Simulation summary

Ti3V5C4 (space group #156) by GGA-PBE → D_calc 5.306 g/cm^3, average nearest-neighbor distance 2.180 Å, cell length a 2.950 Å, cell length c 18.54 Å, average distance from the V site to its first coordination shell 2.606 Å
HgMg2Te3 (space group #156) by GGA-PBEsol → D_calc 5.173 g/cm^3, average nearest-neighbor distance 2.795 Å, cell length a 4.586 Å, cell length c 11.14 Å, average distance from the Mg site to its 4 nearest neighbors 2.791 Å
hexagonal LaCl3 (space group P63/m) by GGA-PBE → D_calc 3.732 g/cm^3, average nearest-neighbor distance 2.957 Å, cell length a 7.592 Å, cell length c 4.372 Å, average distance from the Cl site to its 11 nearest neighbors 3.314 Å [measured: density = 3.84 g/cm³ (given as specific gravity), a = 7.478, c = 4.375 Å]
YGa3N4 (space group #47) by GGA-PBEsol → D_calc 6.798 g/cm^3, average nearest-neighbor distance 2.141 Å, cell length a 3.095 Å, lattice parameter b 4.549 Å, cell length c 6.144 Å, average distance from the Ga site to its 6 nearest neighbors 2.188 Å
Cu2ZnPbS4 (space group #82) by GGA-PBE → D_calc 5.141 g/cm^3, average nearest-neighbor distance 2.357 Å, cell length a 5.545 Å, cell length c 11.09 Å, average distance from the Pb site to its 4 nearest neighbors 2.637 Å
ZrTaC2 (space group #166) by GGA-PBEsol → D_calc 10.45 g/cm^3, average nearest-neighbor distance 2.254 Å, cell length a 3.211 Å, cell length c 15.81 Å, average distance from the Zr site to its 6 nearest neighbors 2.317 Å
CdSn5Se6 (space group #35) by rVV10 → D_calc 5.653 g/cm^3, average nearest-neighbor distance 2.899 Å, cell length a 7.587 Å, lattice parameter b 22.31 Å, cell length c 4.096 Å, average distance from the Se site to its 4 nearest neighbors 2.981 Å
GaAlN2 (space group #160) by GGA-PBEsol → D_calc 4.737 g/cm^3, average nearest-neighbor distance 1.905 Å, cell length a 3.139 Å, cell length c 15.38 Å, average distance from the N site to its 4 nearest neighbors 1.922 Å
YZnSn (space group #74) by GGA-PBE → D_calc 6.680 g/cm^3, average nearest-neighbor distance 2.976 Å, cell length a 5.513 Å, lattice parameter b 6.055 Å, cell length c 8.132 Å, average distance from the Sn site to its 12 nearest neighbors 3.138 Å
CaNd2FeO6 (space group #148) by GGA-PBEsol → D_calc 6.452 g/cm^3, average nearest-neighbor distance 2.011 Å, cell length a 5.747 Å, cell length c 12.97 Å, average distance from the Nd site to its 6 nearest neighbors 2.391 Å
rock-salt sodium fluoride by GGA-PBE → D_calc 2.699 g/cm^3, average nearest-neighbor distance 2.346 Å, cell length a 4.693 Å, average distance from the F site to its 6 nearest neighbors 2.346 Å [measured: density = 2.804 g/cm³ (rock salt, X-ray density), a = 4.62 Å (cubic)]
fluorite-type silicon(IV) oxide by GGA-PBE → D_calc 4.142 g/cm^3, average nearest-neighbor distance 1.985 Å, cell length a 4.584 Å, min. NN distance for Si 1.985 Å [measured: SiO2 (hexagonal quartz-like): density = 2.65 g/cm³]
PbSi6C7 (space group #160) by GGA-PBEsol → D_calc 4.819 g/cm^3, average nearest-neighbor distance 1.899 Å, cell length a 3.163 Å, cell length c 54.86 Å, average distance from the Pb site to its 4 nearest neighbors 2.160 Å
Nb2FePt3 (space group #166) by GGA-PBEsol (remark: not the ground state) → D_calc 14.86 g/cm^3, average nearest-neighbor distance 2.629 Å, cell length a 5.180 Å, cell length c 11.93 Å, average distance from the Nb site to its 16 nearest neighbors 3.010 Å
PbSi2 (space group #156) by GGA-PBE → D_calc 5.394 g/cm^3, average nearest-neighbor distance 2.530 Å, cell length a 4.230 Å, cell length c 10.46 Å, average distance from the Pb site to its 4 nearest neighbors 2.659 Å
HfGeS3Se (space group #156) by PBE+D3(BJ) → D_calc 5.565 g/cm^3, average nearest-neighbor distance 2.507 Å, cell length a 3.538 Å, cell length c 11.74 Å, average distance from the Hf site to its 6 nearest neighbors 2.583 Å